DFT results

MS-B86bl predicts that NaGa4 in No. 139 has a volume of 20.1 Å³/atom. In experiments on NaGa4 (I4/mmm), the volume is 20.17 Å³/atom (diffraction).
PET-OMAD-S (machine-learned potential) gives SnPbYI7 in Cm (remark: without LO-TO splitting) a highest zone-center phonon of 181 cm-1.
GGA-PBEsol gives Ag4Zn2InGa in Cmmm a formation energy of -0.01 eV/atom.
PET-OMAD-S (machine-learned potential) predicts that α-V2O5 in Pmmn has a volume of 12.9 Å³/atom. As measured, it has a volume of 12.65 Å³/atom (diffraction).
HSE predicts that SnSi3 in No. 44 has a lowest optical phonon at the zone centre (negative if imaginary) of 51.48 cm⁻¹.
GGA-PBEsol gives Li3Ga in No. 225 (remark: doubtful: two programs disagree under PBEsol) a resistivity at 300 K of 14.2 μΩ cm.
HSE gives Mg3Pt4Zn in No. 139 a calculated band gap of 0.00 eV.
r²SCAN gives Sn3Ge8Si in No. 156 (applied [11-20]–[0001] shear of +2.25%) a lowest optical phonon at the zone centre (negative if imaginary) of 34.83 cm⁻¹.
SCAN gives Ca2ZnO3 in No. 71 a calculated smallest direct gap of 3.527 eV.
MS1 predicts that RbNaCa2P2 in No. 99 (remark: doubtful) has an electron effective mass of 0.62 m_e.
r²SCANh gives CdMgS2 in No. 31 (uniaxial strain ∥ [001]: -1.2%) a calculated smallest direct gap of 3.129 eV.
r²SCAN gives Na2YScSeS3 in No. 6 a density of 3.333 g/cm³, a mean distance to the nearest neighbour of 2.715 Å, a lattice constant a of 6.777 Å, a lattice constant b of 3.912 Å, a lattice constant c of 7.056 Å and a β of the conventional cell of 109.0 °.
HSE predicts that Li2PbGeS4 in No. 121 has a calculated band gap of 3.05 eV. Experiment gives Li2PbGeS4 (I-42m) a band gap of 2.41 eV.
MVS gives AgMnInTe3 in P1 a largest spin moment on one atom of 4.326 μB.
GGA-PBEsol gives MgCd2HgS4 in No. 121 ((001) biaxial strain, ε_∥ = +1%, ε_⊥ = 0) (remark: without LO-TO splitting) a highest zone-center phonon of 328 cm-1.
HISS gives HgSc4As4S in No. 160 a calculated smallest direct gap of 2.612 eV and a hole mass (harmonic mean over directions) of 2.355 m_e.